We ran DFT-r2SCAN on Heusler AlMnPd2 and found that its volume is 15 Å³/atom. We ran r²SCAN+U on LiNbO3-type GaFeO3 [#161] and found that its net magnetic moment is 0.0 μB/atom. When GaFeO3 (orthorhombic Pc2_1n, Pna21) is measured, the saturation moment per atom is 0.09 μB (ceramic, 5 K, vibrating sample magnetometry). We ran DFT-r2SCAN on tetragonal manganese nickel arsenide MnNiAs [#131] (remark: the magnetic order is undecided) and found that its largest atomic moment is 3.79 μB, its magnetisation is 1.02 T, its size of the spin polarisation at Fermi level is 35 % and its lead of parallel spins over the best other order is 0.8 meV per magnetic atom. When CsCl-type MnV is calculated with DFT-PBEsol, the bulk modulus is 266 GPa. We ran PBEsol+DMFT at 600 K on V2SiO4 [Fd-3m] (double counting: following, kelvin: 600) and found that its magnetic ions' share of the states at the poorer edge of the gap by DMFT, taken as 0 if there is no gap or a wide band sets it is 87 %. We ran DFT-HSE06 on tetragonal SrZnC2O6 [#122] and found that its computed least direct gap is 6.24 eV. We ran DFT-r2SCAN on tetragonal beryllium cobalt sulfide Be3Co2S5 [#119] and found that its density is 3.21 g/cm³, its energy above competing phases is 26 meV/atom and its cohesive energy is 4.47 eV/atom. We ran DFT-r2SCAN on tetragonal strontium cobalt oxide SrCoO2 [#129] and found that its strain at the best match to Ni(001) that keeps its symmetry is 6.1 %, its smallest cell that fits Ni(001) within 2% is 54 Å², its strain at the best simple match to Ni(001) that keeps its symmetry is 6.1 % and its strain at the best simple match to Ni(001) is 6.1 %. We ran DFT-r2SCAN on trigonal lanthanum cobalt iron oxide LaCoFeO6 [#149] and found that its net magnetic moment is 0.0 μB/atom. When rhombohedral iron fluoride FeF3 [#155] is calculated with r²SCAN+U, the largest atomic moment is 4.08 μB, the magnetisation is 0.00 T and the lead of parallel spins over the best other order is -123 meV per magnetic atom. As measured, FeF3 (Fd-3m) has an ordered moment of 3.32 μB (for Fe, by neutron scattering). As measured, FeF3 (R-3c) has a saturation magnetisation of 0.004 T (300 K, weak net moment of antiferromagnet). We ran DFT-r2SCAN on tetragonal AlSr2BaO4F [#140] and found that its computed band gap is 5.2 eV. We ran r²SCAN+rVV10 on ThMnGeO [P4/nmm] and found that its strain at the best simple match to Fe(001) that keeps its symmetry is 0.6 %. We ran r²SCAN+rVV10 on orthorhombic MnLaAsO [#63] and found that its density is 6.40 g/cm³, its energy above competing phases is 371 meV/atom, its cohesive energy is 5.25 eV/atom and its states at Fermi level is 0.09 per eV per atom. We ran PBEsol+DMFT at 600 K on trigonal lanthanum cobalt manganese oxide LaCoMnO6 [#149] (double counting: following, kelvin: 600) and found that its magnetic ions' share of the states at the poorer edge of the gap by DMFT, taken as 0 if there is no gap or a wide band sets it is 69 %. We ran r²SCAN+U on tetragonal manganese oxide Mn3O4 [#141] and found that its volume is 11 Å³/atom. Experimentally, it has a volume of 11.25 Å³/atom (295 K, diffraction). We ran DFT-r2SCAN on Be4Co3S7 [I-4m2] and found that its computed least direct gap is 0.93 eV.